DFT results

| Formula | Space group | Case | Method | Remark | Theoretical energy gap [eV] | experiment |
|---|---|---|---|---|---|---|
| Co-Au-In-Sn compound CoAu3In3Sn | Pmm2 | spins alternating (100) planes | PBEsol | - | 0.00 | - |
| Ni-Ag compound Ni5Ag3 | Cmmm | - | HSE06 | - | 0.00 | - |
| Al2W3Ni | C2 | at 8 GPa | WC | - | 0.00 | - |
| S3SeVZr | Pm | -1.5% uniaxial strain along [010] | MS-B86bl | - | 0.00 | - |
| zirconium molybdenum tungsten nitride ZrMoWN3 | Imm2 | - | r2SCAN | - | 0.00 | - |
| Cr-Ir-Ni compound CrIr2Ni9 | P4/mmm | - | HSE06 | - | 0.00 | - |
| 2H-AgGaO2 | - | - | LDA | - | 0.70 | AgGaO2 (R-3m): optical gap 2.4 eV (powder, optical onset) |
| Hg3SSe2 | P3m1 | on the lattice of Cd3SSe2 | HSE06 | - | 0.00 | - |
| Ca3Ag2Ga | P4/mmm | -2% biaxial strain in the (100) plane | PBEsol | - | 0.00 | - |
| ordered SnS0.4Se0.6 | I4/mmm | on the lattice of Ge5S2Se3 | HSE06 | - | 0.00 | - |
| SSeSn | R3m | - | rVV10 | - | 0.00 | SSeSn (alloy, P-3m1): band gap 1.59 eV (nanostructure, diffuse reflectance) |
| C4H8N3O4As | P1 | - | B3PW91 | - | 5.01 | - |
| GeLuSi | Cmcm | on the lattice of YGeSi | PBEsol | - | 0.00 | - |
| vanadium copper germanide VCu2Ge | I4/mmm | +2% uniaxial strain along [110] | PBEsol | - | 0.00 | - |
| ordered HgBeSe0.5Te1.5 | P3m1 | - | r2SCAN | doubtful: the gap is so narrow that the bands may be crossed or inverted | 0.06 | - |
| thallium uranium fluoride TlUF6 | R-3 | - | HISS | doubtful: the k-points may have missed a band edge, or a crossing of bands | 6.10 | - |
| MoZn5 | P-62m | - | HSE06 | - | 0.00 | - |
| molybdenum chromium niobium nitride Mo2CrNbN4 | P-3m1 | - | HSE12s | - | 0.00 | - |
| Zn-Sc-Zr compound ZnSc2Zr | P4/mmm | - | HSE06 | - | 0.00 | - |
| BiMg6NSb | F-43m | - | HSE06 | - | 0.00 | - |
| WRu | Pm-3m | on the lattice of TiRu | HISS | - | 0.00 | unstrained WRu (phase not stated): band gap 0 eV (a metal, no gap) |
| gold cobalt sulfide AuCoS2 | R-3m | - | PBEsol | - | 0.15 | - |
| strontium molybdenum iron phosphide SrMoFeP2 | I-4m2 | spins up-up-down | HSE06 | - | 0.00 | - |
| C24H16S2 | P2_1/c | at 1 GPa | LDA | - | 1.67 | - |
| BiFO | P3m1 | - | r2SCANh | - | 2.61 | BiFO (P4/nmm): optical gap 3.67 eV (from a Tauc plot for an indirect gap, at an unstated temperature, by diffuse reflectance, on a powder) |
| strontium copper oxide Sr2Cu3O5 | Cmmm | +1% biaxial strain in the (010) plane | HSE06 | - | 0.00 | - |
| MgHf2N | C2/m | - | HSE06 | - | 0.00 | - |
| Cu-Zn-Al compound Cu4ZnAl | C2/m | - | PBEsol | - | 0.00 | - |
| Ag4SeS | R-3m | - | HSE06 | - | 0.00 | - |
| chromium molybdenum carbide CrMoC2 | P-6m2 | - | v2-sregTM | - | 0.00 | - |
| NaFe2BiO6 | R3 | spins alternating (0001) planes | LDA | - | 0.15 | - |
| hafnium tin tungsten selenide HfSn2WSe8 | P3m1 | - | mBEEF | - | 0.00 | - |